- KPb2PCl2 [P-6m2], at 4 GPa: GGA-PBEsol (remark: without LO-TO splitting) maximum zone-center phonon frequency (no LO-TO splitting) 262 cm-1
- NiMo [P2/m], using the NiFe cell parameters: GGA-PBEsol electronic density of states near the Fermi level (within about 0.2 eV) 0.687 states/eV per atom
- GaSe, two-dimensional structure: GGA-PBE mean 2D Young's modulus 66.20 N/m
- Y₅Mn₂Fe₈ [I4₁/a]: GGA-PBE unit cell dimension a 11.47 angstrom, c 7.252 angstrom
- HfTaC2 [P-4m2]: vdW-DF (remark: without LO-TO splitting) maximum zone-center phonon frequency (no LO-TO splitting) 713 cm-1
- SiC [P-6m2]: GGA-PBE polycrystalline shear modulus in the Voigt-Reuss-Hill approximation 158.7 GPa, Hill-averaged Young's modulus 373.1 GPa, C11 464.1 GPa, C12 82.73 GPa, C13 28.96 GPa; vs measured: SiC (hexagonal, P63mc): Young's modulus = 400 GPa (single crystal, whisker); SiC (α (mainly 6H), P63mc): shear modulus = 195 GPa (ceramic, hot-pressed, Al-based sintering aid, ultrasonic wave speeds)
- WReS4, sheet: r²SCAN electronic density of states near the Fermi level (within about 0.2 eV) 0.515 states/eV per atom
- Ga6P5As [C222]: DFT-LDA ΔHf -0.41 eV atom⁻¹
- PbSnSTe [R3m]: GW (G0W0 from PBE) theoretical lowest direct bandgap 0.496 eV
- RuO4 [P-43n], -2.4% biaxial strain in the (111) plane: r2SCAN+D3(BJ) volume 14.0 Å³/atom
- scheelite-type AgTcO₄, +2% uniaxial deformation along [001]: GGA-PBE E(ε) − E(0) 0.139 meV atom⁻¹, uniaxial stress σ (positive in tension) 0.153 GPa
- MnNi₃ [Pm-3m]: LAK net magnetization 1.38 μB per atom; vs measured: saturation moment per atom = 1.1 μB (Cu3Au(L1_2) type, ordered, extrapolated to 0 K, highest reported value)
- SnSe, two-dimensional structure, isotropic in-plane strain of +4.5%: GGA-PBEsol IP 4.81 eV
- CdZnO2 [R-3m]: r²SCAN transverse acoustic velocity vT in polycrystalline form 2.654 km s⁻¹, Debye temperature from elastic wave velocities 396.0 K
- MgO [Fm-3m], +2.4% biaxial strain in the (111) plane: HSE06@PBE theoretical lowest direct bandgap 5.694 eV; vs measured: unstrained MgO (magnesia, Fm-3m): band gap = 7.8 eV
- In₅GaNAs₅ [Cm]: MACE-MPA-0 (machine-learned potential) bulk modulus B 56 GPa
- Ni2PtPd [I4/mmm]: EAM (force field) C44 89.58 GPa, Poisson's ratio (Voigt–Reuss–Hill average) 0.372, polycrystalline P-wave velocity 4.485 km s⁻¹, transverse acoustic velocity vT in polycrystalline form 2.022 km s⁻¹, Debye temperature from elastic wave velocities 290.6 K
- rhombohedral BaTiO₃ [R3m], +2% [0001] uniaxial strain, lateral dimensions fixed: GGA-PBE wavenumber of the lowest-lying optical phonon at the Brillouin zone centre (negative if imaginary) 146.1 cm-1, ⟨ε∞⟩ 5.321, zero-frequency electronic refractive index (directional average) 2.307, ne − no -0.158; vs measured: unstrained BaTiO3 (P4mm): electronic permittivity = 5.4; unstrained BaTiO3 (tetragonal, P4mm): refractive index = 2.3 (mean index), size of the birefringence = 0.055 (single crystal, 298 K, negative, n_c - n_a = -0.055)
- CrNbSe₄, two-dimensional structure: HSE03 net magnetization 0.47 μB per atom
- HfO₂ [Pca2₁], +2% isotropic strain within the (001) plane: HSE theoretical VBM–CBM gap 6.04 eV; vs measured: unstrained HfO2 (phase not stated): band gap = 6.0 eV
- HfZrO₄ [P4/nbm]: GLLB-SC electron effective mass 0.91 m0
- P₂SeS₂, two-dimensional structure, using the As₂SeS₂ cell parameters: GGA-PBE IP 5.93 eV
- TiTaRu₂ [P4/mmm]: r²SCAN (remark: doubtful: the average over energy may be far from the value at the Fermi level itself, and can even change the other way) electronic density of states near the Fermi level (within about 0.2 eV) 0.734 states/eV per atom
- AgNi₂Al₃ [P2/m]: DFT-LDA theoretical VBM–CBM gap 0.00 eV
- SiCO₄ [C2]: GGA-PBEsol unit cell dimension a 8.915 angstrom, b-axis length 5.211 angstrom, c 6.972 angstrom, volumetric mass density 2.138 g cm⁻³, average nearest-neighbor distance 1.407 angstrom, ∠(a, c) of the conventional cell 93.11 °
- SrTiO₃ [Pm-3m], using the SrHfO₃ cell parameters: GGA-PBE polycrystalline shear modulus in the Voigt-Reuss-Hill approximation 65.98 GPa, Hill-averaged Young's modulus 154.3 GPa, C11 138.9 GPa, C12 47.16 GPa, C44 84.15 GPa; vs measured: unstrained SrTiO3 (Pm-3m): shear modulus = 116.8 GPa, Young's modulus = 267 GPa; unstrained SrTiO3 (cubic perovskite, Pm-3m): C12 = 102 GPa (single crystal, 300 K, resonant ultrasound spectroscopy), C44 = 122 GPa; unstrained SrTiO3 (cubic, Pm-3m): C11 = 315.6 GPa (single crystal, 298 K)
- KLaTi₂O₆ [P4/mmm], relaxed from orthorhombic Amm2: PBEsol+U theoretical lowest direct bandgap 2.292 eV
- Na₂CuGe₂O₆ [P2₁/c]: GGA-PBE maximum atom-resolved spin moment 0.581 μ_B
- In3GaSbP3 [R3m], -0.5% biaxial strain in the (0001) plane: DFT-LDA unit cell dimension a 8.258 angstrom, c 10.27 angstrom, volumetric mass density 5.165 g cm⁻³, average nearest-neighbor distance 2.466 angstrom, minimum first-shell distance around Sb 2.574 angstrom, maximum first-shell bond length around antimony 2.700 angstrom
- ZnSnTe₂ [P-6m2]: rev-vdW-DF2 ΔHf -0.15 eV atom⁻¹
- PdMnSbBi [P3m1], ε_biax = +1.5% in the (0001) plane, all other strains zero: GGA-PBEsol theoretical VBM–CBM gap 0.00 eV
- InGa₂ScN₄ [P-42m]: DFT-LDA volume 12.6 Å³/atom